First-principles data

tetragonal Sr2Ca2SbBiO (I4mm) by DD-r2SCANH -> calculated E_gap 1.59 eV
rhombohedral NaScO2 (R-3m) by r2SCAN+D3(BJ) -> mean atomic volume 14.0 Å³/atom; vs experimental value: volume = 11.77 Å³/atom (diffraction)
Ba2SiS4 (Ama2) by DFT-r2SCAN -> ρ 3.579 g/cm3, mean nearest-neighbor separation 2.382 Å, unit-cell parameter a 10.15 Å, b 10.64 Å, c-axis lattice parameter 7.404 Å, average Ba-site bond length (first coordination sphere) 3.193 Å; vs experimental value: Ba2SiS4 (orthorhombic, Pnma): density = 3.93 g/cm³ (X-ray density)
Zr2NiGeSi (C2/m) by SevenNet-l3i5 (machine-learned potential) -> bulk elastic modulus 150 GPa
orthorhombic Mn3Co2PtNi2 (Fmm2) by SevenNet-l3i5 (machine-learned potential) (remark: doubtful: it relaxed to a cell whose proportions differ from the given one's by over 8%) -> mean atomic volume 12.0 Å³/atom
tetragonal BiSO (I4/mmm) by DFT (LDA) -> mean atomic volume 18.2 Å³/atom
Ca5Te4Se (C2/m) by GW (G₀W₀@r2SCAN) -> calculated smallest valence-to-conduction band gap at the same k-point 3.727 eV
trigonal Li2ThN2 (P-3m1) by DFT-HSE06 -> ρ 7.085 g/cm3, mean nearest-neighbor separation 2.101 Å, unit-cell parameter a 3.673 Å, c-axis lattice parameter 5.496 Å, ⟨d_NN⟩ (N site, 7-fold coordination) 2.343 Å; vs experimental value: Li2ThN2 (P-3): density = 6.95 g/cm³ (X-ray density)
tetragonal ordered Hf0.5Zr0.5CoNiZn (P-4m2) by DFT-r2SCAN (remark: doubtful: it includes the strain energy of another functional's geometry) -> formation energy from the elements -0.29 eV atom⁻¹
monoclinic NbHfPt2Se8 (C2/m) by DFT-HSE06 (remark: doubtful: it includes the strain energy of another functional's geometry) -> formation energy from the elements -0.83 eV atom⁻¹
trigonal PdCo6Au2In3 (P3m1) by TASK -> net magnetization 0.95 Bohr magnetons per atom
hexagonal VCo3 (P6_3/mmc), ε_biax = +3% in the (0001) plane by DFT-r2SCAN -> unit-cell parameter a 5.071 Å, c-axis lattice parameter 11.82 Å, ρ 8.616 g/cm3, mean nearest-neighbor separation 2.436 Å, minimum first-shell coordination distance d_min of V 2.426 Å, distance from V to its farthest first-shell neighbor 2.537 Å; vs experimental value: unstrained VCo3 (P63/mmc): a = 5.032, c = 12.27 Å (diffraction)